1. ordered Sn0.5Ge0.5S2, ultrathin sheet, uniaxially strained in-plane by +1%, normal to a shortest lattice vector: HSEsol computed band-gap energy 1.7 eV
2. CdSnPAs [R3m]: PET-OMat-S (machine-learned potential) cell volume per atom 28 Å3/atom
3. MgGeN2 [P2_1/c], ε_biax = +2% in the (010) plane: hybrid DFT (HSE06) computed lowest direct bandgap 3.588 eV; vs experiment: MgGeN2 (Pna21): band gap = 4.28 eV (film, optical transmittance)
4. TiSiO4 [P2_1]: optB86b-vdW computed lowest direct bandgap 3.587 eV
5. MgSnN2 [R3m]: DFT (PBE) cell volume per atom 14 Å3/atom
6. Mg3CdSe2Te2 [Pmmm]: PET-OMat-S (machine-learned potential) (remark: without LO-TO splitting) highest optical phonon frequency at Γ 262 cm^-1
7. Mo4O5 [I4/m]: r²SCAN+rVV10 (remark: doubtful: it includes the strain energy of another functional's geometry) ΔE_f -1.2 eV/atom
8. ZnSbS [Pnma]: PET-OMat-S (machine-learned potential) (remark: without LO-TO splitting) highest optical phonon frequency at Γ 290 cm^-1
9. cotunnite-type BaI2, (001) biaxial strain, ε_∥ = +4.5%, ε_⊥ = 0: PBE+D3(BJ) computed lowest direct bandgap 3.640 eV
10. rock-salt SrS [Fm-3m]: PBE+D3 cell volume per atom 28 Å3/atom; vs experiment: volume = 27.14 Å³/atom (diffraction)
11. WGeSi [Amm2], under uniaxial strain of +2% in the [010] direction, other dimensions fixed: DFT (r2SCAN) average nearest-neighbor distance ⟨d_NN⟩ 2.614 Å, shortest Ge–neighbor distance in the first coordination shell 2.598 Å, largest Ge–ligand distance in the first coordination shell 2.740 Å
12. Hf2ZrSe6, ultrathin sheet, +3% in-plane biaxial strain: PBE0@PBE computed lowest direct bandgap 3.065 eV
13. ordered WS1.25Se0.75 [Pm]: GFN1-xTB (tight binding) (remark: doubtful) hole effective mass (harmonic mean over directions) 1.123 m₀
14. K2Be2AsSb [P-6m2]: DFT (PBEsol) B_0 37 GPa
15. PtSnNb2Se8 [P3m1]: rev-vdW-DF2 theoretical density 6.818 g/cc, average nearest-neighbor distance ⟨d_NN⟩ 2.621 Å, lattice constant a 3.646 Å, unit cell dimension c 23.93 Å, average Nb-site bond length (6 nearest neighbors) 2.642 Å
16. SnGeC3 [R3m]: DFT (PBEsol) average DOS within approximately ±0.2 eV of the Fermi level 0.136 states/eV per atom